rock-salt magnesium sulfide, at p = 10 GPa | r²SCAN0 | calculated energy band gap 5.22 eV
hexagonal CdHgAsF [#187] | PBE+D3(BJ) | theoretical density 7.258 g/cm³ | mean nearest-neighbour (NN) spacing 2.573 angstrom | lattice constant a 4.457 angstrom | c 5.411 angstrom | average F-site bond length (3 nearest neighbors) 2.573 angstrom
rhombohedral W₄Ti [#166] | LDA | N(E) within ~0.2 eV of E_F 0.432 states/eV per atom
cubic barium zirconate [#221], -1.6% biaxial strain parallel to (110) | PET-OMAD-S (machine-learned potential) | strain energy 7.285 meV atom⁻¹ | ⟨σ_∥⟩ (tension positive) -5.119 GPa
chalcopyrite magnesium silicon phosphide | SevenNet-0 (machine-learned potential) | V/N 21.2 A^3/atom; vs measured: volume = 20.65 Å³/atom (diffraction)
trigonal ordered Sn₀.₁₂₅Si₀.₈₇₅C [#156] | PBE | directional harmonic mean hole mass ⟨1/m_h*⟩⁻¹ 0.614 mₑ
Pd5NiGe3 [Amm2], -2.4% biaxial strain in the (001) plane | SevenNet-l3i5 (machine-learned potential) | V/N 14.8 A^3/atom
trigonal CaMg₂Sb₂ [#164] | PBE0@PBE | calculated energy band gap 2.03 eV
orthorhombic CsGe₃P₃ [#26] | LDA | V/N 26.0 A^3/atom
tetragonal Ti₃Ta₂Ru₄Cu [#99] | LDA | N(E) within ~0.2 eV of E_F 0.477 states/eV per atom
C14 YOs₂ [#194], -3% biaxial strain parallel to (0001) | r2SCAN | lattice constant a 5.109 angstrom | c 9.201 angstrom | theoretical density 14.99 g/cm³ | mean nearest-neighbour (NN) spacing 2.713 angstrom | distance from osmium to the closest atom in its first coordination shell 2.501 angstrom | maximum first-shell bond length around osmium 2.749 angstrom; vs measured: unstrained YOs2 (MgZn2 type (C14), P63/mmc): a = 5.307, c = 8.786 Å
trigonal ordered AlSe₀.₆₂₅S₀.₃₇₅ [#156] | PBE+D3(BJ) (remark: doubtful) | c 32.10 angstrom
Zn2InAlO5 [P63/mmc] | HSE06@PBE | calculated energy band gap 3.47 eV
orthorhombic sodium iron trifluoride [#63], antiferromagnetic order between adjacent (001) planes | r2SCAN | largest local spin magnetic moment μ_spin 3.616 μ_B; vs measured: NaFeF3 (Pnma): ordered moment = 4.25 μB (for Fe, at 2 K, by neutron diffraction, on a powder)
orthorhombic MnReO₃F₂ [#63] | PBE+U | net magnetization 0.00 μB/atom
tetragonal Pb₂HfTiO₆ [#99] | PBEsol (remark: doubtful: it includes the strain energy of another functional's geometry) | ΔE_f -2.49 eV/atom